Computed values

2H-GaP was studied in GFN1-xTB (tight binding), where its volume equals 22.5 Å³/atom. Experiment gives GaP (F-43m) a volume of 20.24 Å³/atom (diffraction).

rubidium chloride (RbCl) [No. 221] ((111) biaxial strain, ε = +3%) was studied in DFT (PBE), where its energy relative to the unstrained cell equals 3.426 meV/atom and its mean in-plane stress, positive in tension equals 0.622 GPa.